DFT results

crystal  space group  case  theory  volume per atom [Å3/atom]  measured
Ga5P3Se3  Pmm2  -  BEEF-vdW  23  -
Y2Pd3ZnSi4  #115  -  PBEsol  17  -
IrO2  Pa-3  -  PET-OMat-S (machine-learned potential)  10  IrO2 (P42/mnm): volume 10.68 Å³/atom (diffraction)
TaSe2  #166  (0001)-plane biaxial strain: +0.8%  r2SCAN+D3(BJ)  23  unstrained TaSe2 (P63/mmc): volume 21.75 Å³/atom (diffraction)
Mg2PbSnSe4  #10  -  r2SCAN  25  -
Ga2Al2AsSb3  #25  Pm site ordering  HSE06  27  -
LaPtGaO6  #149  -  PBEsol  13  -
NaPb2GaO4  #121  -  LDA  17  -